Computed values

HSE predicts that Cs3SI (Pnma, No. 62) has a calculated minimum direct band gap of 2.76 eV.
r²SCAN gives HfNb2O5 (P-1, No. 2) a calculated band gap of 0.19 eV.
DFT-LDA predicts that silicon(IV) oxide (I-42d, No. 122) (compare: structure) has a V_LDA of 14.87 Å^3/atom and a LDA formation energy of -2.754 eV atom⁻¹. Experiment gives SiO2 (P3221) a volume of 12.55 Å³/atom (diffraction). Experiment gives SiO2 (α-quartz, P3121) a formation enthalpy of -217 kcal/mol, or -3.14 eV/atom.
r²SCAN predicts that LuZrMnB6 (Pbam) has a net magnetization of 0.00 Bohr magnetons per atom.